First-principles data

GdFePt (Imma), +2.4% biaxial strain in the (001) plane, other dimensions held / PET-OMat-S (machine-learned potential) / strain energy Es 16.90 meV atom⁻¹ / half-trace of the in-plane stress tensor (compression negative) 5.899 GPa
Sn₃ICl₅, two-dimensional (2D) nanosheet / DFT-PBEsol (remark: doubtful) / electron affinity 4.14 eV
In₃GaAl₂N₆ (Cm), -3% [100] uniaxial strain / DFT-PBEsol / atomic volume 12.8 Å³ per atom
ordered In₀.₈₇₅Al₀.₁₂₅P₀.₃₇₅Sb₀.₆₂₅ (P3m1), +2.4% (0001) biaxial strain / PET-OMAD-S (machine-learned potential) / atomic volume 31.2 Å³ per atom
TiRh (P4/mmm), +3.6% (001) biaxial strain / SevenNet-0 (machine-learned potential) / atomic volume 15.1 Å³ per atom; vs measured: unstrained TiRh (P4/mmm): volume 14.60 Å³/atom (diffraction)
TiW₃Al₂C₂ (P3̄m1), 0% unlike-species pairs, P3̄m1 ordering / DFT-PBEsol / atomic volume 13.2 Å³ per atom
ordered W₀.₇₅Mo₀.₂₅Ge₀.₇₅Si₁.₂₅ (P4mm), +1.2% (001) biaxial strain / DFT-PBEsol / near-Fermi-level density of states (DOS, window half-width ≈ 0.4 eV) 0.161 states/eV per atom / strain energy Es 5.611 meV atom⁻¹ / half-trace of the in-plane stress tensor (compression negative) 5.445 GPa
HfTi3Si4 (Pmn21), -1% biaxial strain in the (001) plane / DFT-PBEsol (remark: doubtful: the average over energy may be far from the value at the Fermi level itself, and can even change the other way) / near-Fermi-level density of states (DOS, window half-width ≈ 0.4 eV) 0.351 states/eV per atom
monoclinic BaBiO3 (C2/m) / PBE+D3(BJ) / near-Fermi-level density of states (DOS, window half-width ≈ 0.2 eV) 0.041 states/eV per atom
marcasite FeS2 (Pnnm), +1.6% uniaxial strain along [001] / PET-OMat-S (machine-learned potential) / strain energy Es 2.791 meV atom⁻¹ / uniaxial stress (tension positive) 4.281 GPa
GeInSbS₄ (I4̄m2) / MACE-MPA-0 (machine-learned potential) / atomic volume 22.9 Å³ per atom
TiNbN₂ (P4/mmm), -1% [110] uniaxial strain / PET-MAD-S 1.6 (machine-learned potential) / atomic volume 10.1 Å³ per atom
ordered Ge₀.₁₂₅Si₀.₈₇₅ (Pm) / DFT-PBEsol / min. optical phonon freq. at Γ (imag. as negative) 75.94 cm⁻¹
AgCrSSe (R3m), +1% [0001] uniaxial strain / LDA+U / calculated band gap 0.29 eV
Fe3Co2Ni (P4/mmm) / optB88-vdW / near-Fermi-level density of states (DOS, window half-width ≈ 0.2 eV) 1.083 states/eV per atom / DOS spin polarization near EF -76.01 % / maximum local spin moment 2.672 Bohr magnetons
ordered In₀.₅Al₀.₅N (P3m1) / DFT (LDA) (remark: doubtful) / direction-averaged optical dielectric constant 6.069 / isotropically averaged refractive index n(λ → ∞) 2.464